How well do first-principles methods describe C14H8Cl2 (P-1)?

Volume
- calculated, r2SCAN+rVV10: 10.41 Å³/atom
- expt.: 11.11 Å³/atom (293 K, diffraction)